Simulation summary

(112̄0)-oriented CaAgAs surface [P6₃/mmc], 11.1 Å slab
functional: PBE+D3(BJ)
IP: 3.86 eV

Ga₂AlP₂As [P3m1]
functional: PBE
length of lattice vector a: 3.951 Å
lattice constant c: 9.662 Å

Li₂TaNbO₆ [R3]
functional: PBEsol
theoretical energy band gap: 3.54 eV

(112̄0)-oriented VNiF surface [R3m], 5.2 Å slab
functional: LDA
remark: doubtful: it includes the strain energy of another functional's geometry
surface formation energy: 1.57 J/m²

(112̄0)-oriented yttrium monoaluminate surface [R3̄c], 10.6 Å slab
functional: HSE06@PBE
theoretical smallest valence-to-conduction band gap at the same k-point: 5.647 eV

Ag₂Cr₃Se₅STe [P31m]
functional: r²SCAN
remark: doubtful: it includes the strain energy of another functional's geometry
enthalpy of formation: -0.26 eV atom⁻¹

AgAsO2 [C2], (001) surface, 18.9 Å film
functional: r²SCAN
IP: 5.25 eV

NaLiSeS [P3m1]
functional: revPBE
enthalpy of formation: -0.86 eV atom⁻¹

AsPS3 [P21/c]
functional: PBE+D3(BJ)
theoretical smallest valence-to-conduction band gap at the same k-point: 1.985 eV

Ca8Bi3SbO2 [Amm2]
functional: rSCAN
remark: doubtful: it includes the strain energy of another functional's geometry
enthalpy of formation: -1.75 eV atom⁻¹

indium monoantimonide, slab model of the (110) surface, ~9 Å thick, outermost Sb replaced by As
functional: PBEsol
electron affinity: 4.22 eV

Fe₂CoMn₂ [I4mm], point defect V_{Co}⁰, 25-atom supercell, elemental reference states
functional: PBEsol
ΔEf: 1.99 eV

epsilon-indium(II) selenide [P6̄m2], point defect V_{In}⁰ (site 1 of 2), 32 atoms/cell
functional: PBE+D3(BJ)
mean radial displacement of the defect's first coordination shell (positive outward): -0.741 Å
maximum atomic displacement in the host lattice: 1.348 Å

(001)-oriented orthorhombic chromium monoboride surface, 4.3 Å slab
functional: PBEsol
remark: doubtful: differences from other cells or methods may come from unequal k-meshes, smearings or other settings
largest single-site spin moment (m_max): 0.885 μ_B

KNi2Se2 [I4/mmm]
functional: r²SCAN
length of lattice vector a: 3.914 Å
lattice constant c: 13.02 Å
ρ: 5.236 g/cm3
average nearest-neighbor distance: 2.562 Å
closest atom–atom distance: 2.358 Å
expt.: a = 3.904, c = 13.443 Å (diffraction)

PtS2 [P-3m1], sheet, 3 layers
functional: PBE
electron affinity: 4.84 eV